DFT results

Task: estimate the PET-OMat-S (machine-learned potential) result for Fe3CoPd3 in No. 8 (remark: without LO-TO splitting).
Answer: highest optical phonon frequency at Γ 242 1/cm

Q: What does PET-OMAD-S (machine-learned potential) give for W2Ta2Si3Ge in Pmm2?
A: The bulk modulus B0 is 191 GPa.

Task: estimate the RPBE result for NbN in No. 225.
Answer: single-crystal elastic constant C44 72.24 GPa
Measurements on NbN (Fm-3m) find a C44 of 117 GPa (295 K, neutron scattering).

Task: estimate the PBE+rVV10L result for Al3InN4 in Pm-3m.
Answer: mean atomic volume 9.8 Å3/atom

Q: What does PBE give for ScAlO3 in No. 161 (remark: doubtful)?
A: The electron effective mass m* is 2.83 mₑ.

Q: What does SevenNet-0 (machine-learned potential) give for Mg3ZnSe4 in No. 65 (remark: without LO-TO splitting)?
A: The highest optical phonon frequency at Γ is 292 1/cm.

Task: estimate the PBE result for Ba3ZrSn2O9 in No. 123.
Answer: directionally averaged hole effective mass (harmonic mean) 1.542 mₑ

Q: What does MACE-MPA-0 (machine-learned potential) give for L12 MnNi3 in No. 221 (-1% uniaxial strain parallel to [111])?
A: The strain energy is 1.117 meV atom⁻¹ and the applied uniaxial stress (σ > 0 for tension) is -3.140 GPa.

Q: What does revPBE give for Li3In in Fm-3m?
A: The DOS within ~0.2 eV of EF is 0.399 states/eV per atom and the average Fermi velocity is 8.496 10⁵ m/s.

Task: estimate the r2SCAN result for Zn2AsBr in No. 160 (+2.25% shear, axes [0001] and [1-100]).
Answer: calculated band gap 0.00 eV

Task: estimate the PBEsol result for Sr2CoWO6 in No. 225.
Answer: a 7.861 angstrom, density 7.029 g cm⁻³ and average nearest-neighbor distance ⟨dNN⟩ 2.100 angstrom

Task: estimate the PBE result for V2CoNiSi8 in No. 160 ((0001) biaxial strain, ε = +1%).
Answer: mean atomic volume 14.3 Å3/atom

Q: What does SevenNet-0 (machine-learned potential) give for BaAl2SnO6 in No. 155 (remark: without LO-TO splitting)?
A: The highest optical phonon frequency at Γ is 723 1/cm.

Q: What does PBE give for Ca6SiGeO2 in No. 44?
A: The calculated min. direct gap is 0.152 eV.
Experiment gives Ca6SiGeO2 (alloy, Pnma) a band gap of 0.84 eV (diffuse reflectance).

Q: What does LDA give for Ni3Sn2Sb2 in No. 12 (-3% uniaxial strain parallel to [001])?
A: The mean atomic volume is 17.1 Å3/atom.

Task: estimate the PET-OMat-S (machine-learned potential) result for TaTiSi2 in No. 166.
Answer: mean atomic volume 16.8 Å3/atom

Task: estimate the r2SCAN result for SiO2 in No. 152 ((0001) biaxial strain, ε = +3.6%).
Answer: lowest zone-center optical phonon frequency (negative if imaginary) 108.1 1/cm, one-third of the trace of the high-frequency dielectric tensor 2.307, orientationally averaged refractive index in the long-wavelength limit 1.519 and extraordinary minus ordinary refractive index -0.003
When unstrained SiO2 (quartz, P3121) is measured, the refractive index is 1.544 (at 589 nm, birefringent) and the size of the birefringence is 0.009 (amethyst quartz). When unstrained SiO2 (α-quartz, P3121) is measured, the electronic permittivity is 2.4.

Q: What does PBE give for CaOsS3 in Pm-3m?
A: The mean atomic volume is 21.0 Å3/atom.

Q: What does PET-MAD-S 1.6 (machine-learned potential) give for LiF in Fm-3m?
A: The vL (polycrystal) is 7.226 km/s, the transverse elastic wave velocity in the polycrystal is 4.411 km/s and the θD from elastic constants is 724.2 K.
Measurements on it find a longitudinal speed of sound of 7.2 km/s (298 K), a transverse speed of sound of 4.301 km/s (rock salt, 295 K, adiabatic, Hill average from single-crystal constants, ultrasonic pulse) and a Debye temperature of 734 K (from elastic constants, limit T to 0 K).

Task: estimate the SevenNet-l3i5 (machine-learned potential) result for Sr2ScReO6 in No. 225.
Answer: mean atomic volume 13.3 Å3/atom

Task: estimate the PBE result for GaSc2AlN4 in P2/m.
Answer: calculated band gap 1.12 eV

Task: estimate the PBE result for SrCa2MgGe2 in No. 31.
Answer: density 3.190 g cm⁻³, average nearest-neighbor distance ⟨dNN⟩ 2.902 angstrom, a 4.770 angstrom, b-axis length 7.781 angstrom, length of lattice vector c 9.461 angstrom and average Ge-site bond length (first coordination sphere) 3.139 angstrom

Task: estimate the r2SCAN result for MoRh in R-3m (remark: doubtful: it includes the strain energy of another functional's geometry).
Answer: formation energy -0.01 eV atom⁻¹

Task: estimate the PET-OMAD-S (machine-learned potential) result for Sn3Si2GeO12 in No. 3 (under 2.5 GPa pressure) (remark: without LO-TO splitting).
Answer: highest optical phonon frequency at Γ 1004 1/cm

Q: What does PBEsol give for TaNb2CN2 in No. 71 (+1.5% uniaxial strain parallel to [010])?
A: The calculated band gap is 0.00 eV.

Q: What does PBEsol give for a 2D form of SnGeSSe (uniaxial strain εxx = +1%, x ∥ shortest lattice vector)?
A: The a is 3.996 angstrom, the b-axis length is 4.138 angstrom, the average nearest-neighbor distance ⟨dNN⟩ is 2.533 angstrom, the thickness between the outermost atoms is 8.106 angstrom, the smallest first-neighbour distance of germanium is 2.389 angstrom and the maximum first-shell bond length around germanium is 2.654 angstrom.

Q: What does HSE06@PBE give for CuAu-ordered Ga2PAs in No. 115?
A: The calculated min. direct gap is 1.588 eV.
In experiments on GaP0.5As0.5 (alloy, F-43m), the smallest direct gap is 2.04 eV (polycrystal, 1e+17 carriers per cm³, 300 K, electroreflectance).

Q: What does PBE+D3(BJ) give for InAlSe2Te in No. 8 (+0.75% uniaxial strain parallel to [100])?
A: The mean atomic volume is 25.6 Å3/atom.

Task: estimate the PBE result for fluorite-type MgF2.
Answer: static dielectric constant κ 10.8
Measurements on MgF2 (P42/mnm) find a static permittivity of 5.1 (ceramic, hot-pressed).

Task: estimate the PBE result for La3TiAl2O9 in P4/mmm (-1% uniaxial strain along [110]).
Answer: mean atomic volume 11.5 Å3/atom

Q: What does PBE give for a 2D form of ZrS2 (both in-plane lattice constants changed by -2%) (remark: without LO-TO splitting)?
A: The highest optical phonon frequency at Γ is 349 1/cm.

Q: What does PW91 give for WO2Se in No. 123 (remark: doubtful: it includes the strain energy of another functional's geometry)?
A: The formation energy is -1.42 eV atom⁻¹.